First-principles data

[DFT-HSE06] potassium calcium vanadium bromide KCaVBr6 (space group #15): calculated E_gap = 2.68 eV
[r²SCAN+rVV10] titanium vanadium sulfide Ti3VS8 (space group #166): calculated E_gap = 0.00 eV
[DFT-HSE06] Cu3SeS2 (space group Cmcm): calculated E_gap = 0.00 eV
[DFT-r2SCAN] MnCu3 (space group P63/mmc): calculated E_gap = 0.00 eV
[DFT-r2SCAN] ordered Ta1.5Nb0.5Fe (space group #123): calculated E_gap = 0.00 eV
[r²SCAN+rVV10] potassium dysprosium neptunium selenide K2Dy2NpSe6 (space group #12) (remark: 4f levels left out): calculated E_gap = 1.46 eV
[DFT-HSE06] gallium vanadium oxide GaVO3 (space group #194): calculated E_gap = 2.85 eV
[DFT-HSE06] strontium calcium palladium oxide SrCaPdO3 (space group #44): calculated E_gap = 2.16 eV
[DFT-HSE06] protactinium fluoride Pa2F9 (space group #217): calculated E_gap = 0.00 eV
[DFT-HSE06] intermetallic Nb2CoIrSn2 (space group #6): calculated E_gap = 1.40 eV
[r²SCAN+rVV10] SrSnBi (space group Cm): calculated E_gap = 0.00 eV
[GW (G0W0@r²SCAN)] SrGeTeO6 (space group #149): calculated E_gap = 6.11 eV
[DFT-HSE06] NaLi2Co(CO3)(PO4) (space group P21): calculated E_gap = 4.86 eV
[DFT-HSE06] cesium europium tin chloride Cs2EuSnCl6 (space group #225): calculated E_gap = 2.84 eV
[DFT-HSE06] TaSBr (space group #216): calculated E_gap = 0.81 eV
[GW (G0W0@r²SCAN)] ordered Mg0.25Zn0.75S (space group #215): calculated E_gap = 4.02 eV; vs experimental value: Mg0.25Zn0.75S (alloy, P63mc): band gap 3.95 eV (film, 300 K, optical transmission)